Simulation summary

At the DFT-PBE level, wurtzite copper(I) chloride [P63mc] shows a V/N of 20.1 Å3/atom. Experiment gives it a volume of 21.25 Å³/atom (diffraction).

According to DFT-PBE, ScCdInO4(11-20) [R3m] (8.7-Å-thick slab) has an electron affinity (EA) of 4.05 eV.

At the PBE+D3 level, a 2D slab of MgSnBr6 shows an electron affinity (EA) of 5.26 eV.

According to MACE-MPA-0 (machine-learned potential), pyrite-type platinum dibismuthide has a V/N of 26.6 Å3/atom. In experiments on it, the volume is 25.09 Å³/atom (diffraction).

According to SCAN, Li-site Ni (NiLi) in LiPt2Sn [P63/mmc] (1 of 8 replaced) has an electronic DOS in a window of about ±0.4 eV centered on the Fermi energy of 0.462 states/eV per atom.

According to DFT-PBE, Cd-site In (InCd) in wurtzite cadmium sulfide [P63mc] (doped at 1 in 18, biaxially strained by -0.8% in the (0001) plane) has a cell length a of 4.167 angstrom, a unit-cell parameter c of 6.937 angstrom, a mean dopant-site bond length (CN = 4) of 2.572 angstrom and a per-atom volume change ΔV/V0 of 0.775 %.

At the DFT-PBEsol level, CeIr2P2(100) [P4/nmm] (4.1-Å-thick slab) shows a surface formation energy of 1.57 J/m2.

According to DFT-PBEsol, FeCo3(110) [Pmmm] (8.0-Å-thick slab) has a surface formation energy of 2.52 J/m2.

At the DFT-PBEsol level, Sn substituting for In in InAlCO [P3m1] (1 in 9) shows a cell length a of 3.432 angstrom, a unit-cell parameter c of 5.372 angstrom, a mean dopant-site bond length (CN = 4) of 2.099 angstrom and a per-atom volume change ΔV/V0 of 0.206 %.

At the MACE-MPA-0 (machine-learned potential) level, a neutral P monovacancy (VP) (site 1 of 5) in ordered Ga0.4Al0.6P [Cm] (30-atom supercell, referenced to the pure elements) shows a ΔEf of 2.99 eV.

At the DFT-PBEsol level, Zn3S2Se(11-20) [P3m1] (5.8-Å-thick slab) shows a surface formation energy of 0.51 J/m2.

According to DFT-PBE, scandium aluminate perovskite has a cell length a of 5.264 angstrom, a b-axis lattice constant of 7.299 angstrom and a unit-cell parameter c of 4.974 angstrom. In the lab, it shows a = 5.232, b = 7.204, c = 4.937 Å (diffraction, on the paper's own axes).

According to PBE+D3(BJ), Se-site Sb (SbSe) (site 2 of 7) in ordered WSe1.75Te0.25 [P3m1] (1 of 28 replaced) has a cell length a of 3.313 angstrom, a unit-cell parameter c of 25.83 angstrom, a mean dopant-site bond length (CN = 3) of 2.748 angstrom and a per-atom volume change ΔV/V0 of 0.397 %.

At the DFT-PBEsol level, the (010) surface of lautite (CuAsS) [Pnma] (3.8 Å film) shows an electron affinity (EA) of 5.00 eV.

At the MACE-MPA-0+D3(BJ) (machine-learned potential) level, alpha-PbO2-type SnO2 [Pbcn] shows a V/N of 12.1 Å3/atom. As measured, SnO2 (P42/mnm) has a volume of 11.92 Å³/atom (diffraction).

At the RPBE level, Pb substituting for Ti in TiO [P63/mmc] (1 in 18) shows an electronic DOS in a window of about ±0.4 eV centered on the Fermi energy of 0.464 states/eV per atom.